Simulation summary

Calculations on hexagonal SrIn₂As₂ (space group P6₃/mmc) with r²SCAN+rVV10, Reuss's bound at 300 K yield a compression modulus of 50 GPa. Calculations on chalcopyrite CuGaTe₂ with r²SCAN+D4 yield a compression modulus of 57 GPa. When it is measured, the bulk modulus is 44 GPa (chalcopyrite). With r²SCAN0, we obtain for antifluorite Na₂S a compression modulus of 32 GPa. When it is measured, the bulk modulus is 49.4 GPa (antifluorite). Calculations on cubic K₂Hg(CN)₄ (space group Fd3̄m) with PBE+D3 yield a compression modulus of 16 GPa. Calculations on rhombohedral Sb₂Te₃ with MS2, Reuss's bound, as under hydrostatic pressure yield a compression modulus of 2 GPa. Experiment gives Sb2Te3 (R-3m) a bulk modulus of 40 GPa (equation of state with B' = 4.0). Calculations on cubic Y₂O₃ with HSE06+D3 yield a compression modulus of 157 GPa. Experimentally, it has a bulk modulus of 145 GPa. Calculations on portlandite Ca(OH)₂ with vdW-DF3-opt2 yield a compression modulus of 40 GPa. In experiments on it, the bulk modulus is 39.6 GPa (trigonal portlandite (brucite group), single crystal, Brillouin spectroscopy). Calculations on CuSiO₃·H₂O dioptase with rVV10 yield a compression modulus of 90 GPa.